{"formula": "B20 NiSi", "sg": "P213", "case": "(001) surface, 4.5 Å film", "xc": "vdW-DF-cx", "calculated band-gap energy [eV]": 0.00, "expt.": "bulk NiSi (Pnma): band gap 0 eV (a metal, no gap)"}